Computed values

NbRuP (F-43m) / PET-MAD-S 1.6 (machine-learned potential) / atomic volume: 17.0 Å³/atom
Pb2CdS2Se (Cm), (001) in-plane biaxial strain of +3% / mBEEF / atomic volume: 29.5 Å³/atom
Ta2CoAl3 (R-3m), at 2.5 GPa / r2SCAN meta-GGA / atomic volume: 14.3 Å³/atom
GeAlGaO4 (Cc) / GGA-PBEsol / atomic volume: 14.1 Å³/atom
ZrMo2O8 (Pmn2_1), +1% strain applied along the [001] axis / PET-MAD-S 1.6 (machine-learned potential) / atomic volume: 18.1 Å³/atom [measured: unstrained ZrMo2O8 (Pmn21): volume = 17.87 Å³/atom (diffraction)]
MgCd4S5 (R3m), -2.4% biaxial strain in the (11-20) plane / GGA-PBEsol / atomic volume: 23.7 Å³/atom
MgNi2P2 (Fmmm) / optB86b-vdW / atomic volume: 13.3 Å³/atom
Y2Fe2BC (Imma) / r2SCAN meta-GGA / atomic volume: 15.5 Å³/atom
Ga2N (I41/amd) / PET-OMat-S (machine-learned potential) / atomic volume: 13.2 Å³/atom
IrCu8 (I4/mmm), +0.75% uniaxial strain along [110] / GGA-PBEsol / atomic volume: 11.7 Å³/atom
HfMnGe (P-62m) / HSE06 hybrid DFT / atomic volume: 17.1 Å³/atom
BeCd2O3 (Imm2), -2.4% biaxial strain in the (001) plane / GGA-PBEsol / atomic volume: 12.0 Å³/atom
Ba2SnS4 (P2_1/m) / PET-OMat-S (machine-learned potential) / atomic volume: 30.9 Å³/atom [measured: Ba2SnS4 (Pna21): volume = 29.54 Å³/atom (diffraction)]
hexagonal CdTe, at 2 GPa / HSE06 hybrid DFT / atomic volume: 33.8 Å³/atom [measured: CdTe (F-43m) at ambient pressure: volume = 34.01 Å³/atom (diffraction)]
Hg3MgSe2Te2 (R3m) / r2SCAN meta-GGA / atomic volume: 31.7 Å³/atom
MgAs2O6 (P-31m) / GGA-PBEsol / atomic volume: 10.2 Å³/atom
SiSe2 (P6322) / SevenNet-l3i5 (machine-learned potential) / atomic volume: 35.2 Å³/atom [measured: SiSe2 (Ibam): volume = 28.28 Å³/atom (diffraction)]
Lu2YBiO6 (R3) / r2SCAN meta-GGA / atomic volume: 14.5 Å³/atom
CsCl-type ScPt / optB88-vdW / atomic volume: 17.9 Å³/atom [measured: volume = 17.45 Å³/atom (diffraction)]
V2Sn (I4/mmm), (100) in-plane biaxial strain of -2% / r²SCAN+SOC / atomic volume: 15.4 Å³/atom
CsNbO3 (R3m) / DFT-LDA / atomic volume: 14.1 Å³/atom [measured: CsNbO3 (P21/c): volume = 18.67 Å³/atom (diffraction)]
VPbO2 (R-3m), +3% uniaxial strain along [1-100] / CHGNet 0.3.0 (machine-learned potential) / atomic volume: 15.1 Å³/atom
SiSn (P6_3mc), at 2 GPa / GGA-PBEsol / atomic volume: 26.1 Å³/atom
SnSi3Ge4 (P3m1) / PET-MAD-S 1.6 (machine-learned potential) / atomic volume: 23.2 Å³/atom